First-principles data

Cs4Ba5Na3 (Amm2)
functional: DFT (PBEsol)
density of states within about 0.4 eV of the Fermi energy: 1.040 states/eV per atom
ΔE_mix vs. P63/mmc CsBa2 and P63/mmc CsNa2: 22.86 meV per atom

TaWS2Se2 (No. 187), Br at the S position (Br_S), 1 in 8
functional: PBE+D3(BJ)
density of states within about 0.4 eV of the Fermi energy: 0.438 states/eV per atom

LiPd2Sn (No. 225), neutral Pd vacancy (V_Pd), 32-atom cell
functional: r2SCAN meta-GGA
density of states within about 0.4 eV of the Fermi energy: 0.360 states/eV per atom

NbNiSi (F-43m), Fe substituting for Nb, 1 in 8
functional: DFT (PBEsol)
remark: doubtful
density of states within about 0.4 eV of the Fermi energy: 0.727 states/eV per atom
spin polarization around the Fermi energy: -17.53 %

PtPdSi (No. 119), Al at the Si position (Al_Si), 1 in 8
functional: r2SCAN meta-GGA
density of states within about 0.4 eV of the Fermi energy: 0.358 states/eV per atom

ZrTiN2 (No. 166), W at the Zr position (W_Zr), 1 in 7
functional: WC
density of states within about 0.4 eV of the Fermi energy: 0.391 states/eV per atom

AlGa3As4 (No. 221), Sn at the Al position (Sn_Al), 1 in 4
functional: DFT (PBEsol)
density of states within about 0.4 eV of the Fermi energy: 0.464 states/eV per atom

spinel GeFe2O4
functional: DFT-LDA
density of states within about 0.4 eV of the Fermi energy: 0.481 states/eV per atom
spin polarization around the Fermi energy: -88.83 %
maximum spin magnetic moment on a single atom: 3.513 Bohr magnetons
measured: ordered moment = 4.05 μB (for Fe, the largest amplitude of a modulated moment, at 1.8 K, by neutron diffraction, on a powder)

Nb2SSe3 (P3m1), neutral Nb vacancy (next to 6 Se), 24-atom cell
functional: r2SCAN+D3(BJ)
density of states within about 0.4 eV of the Fermi energy: 0.539 states/eV per atom

In4Te3 (No. 166), neutral O interstitial defect (O_i), 28-atom cell
functional: DFT (PBEsol)
density of states within about 0.4 eV of the Fermi energy: 0.402 states/eV per atom

Cr3Ga (No. 223), Ge at the Ga position (Ge_Ga), 25% Ge
functional: DFT (PBEsol)
density of states within about 0.4 eV of the Fermi energy: 0.680 states/eV per atom

Ti3Nb3Al2C4 (No. 164)
functional: DFT (PBE)
density of states within about 0.4 eV of the Fermi energy: 0.316 states/eV per atom

1T-TiSe2 (No. 164), under -3.6% of biaxial strain in the (0001) plane
functional: r2SCAN+rVV10
density of states within about 0.4 eV of the Fermi energy: 0.289 states/eV per atom

hexagonal WC (P-6m2)
functional: DFT (PBEsol)
density of states within about 0.4 eV of the Fermi energy: 0.153 states/eV per atom

Sr2HfRuO6 (I4/m), K substituting for Sr, 1 in 6
functional: DFT (PBEsol)
remark: doubtful
density of states within about 0.4 eV of the Fermi energy: 0.271 states/eV per atom
total spin moment per cell: 6.999 Bohr magnetons
maximum spin magnetic moment on a single atom: 1.184 Bohr magnetons

Ti4CN3 (No. 221)
functional: DFT-LDA
density of states within about 0.4 eV of the Fermi energy: 0.339 states/eV per atom
shear modulus (VRH average): 232.5 GPa
Young's modulus (Voigt–Reuss–Hill average): 560.8 GPa
ΔE_mix vs. Fm-3m TiN and Fm-3m TiC: -28.40 meV per atom
Poisson's ratio (Hill): 0.206
longitudinal sound velocity vl (polycrystalline): 10.65 km s⁻¹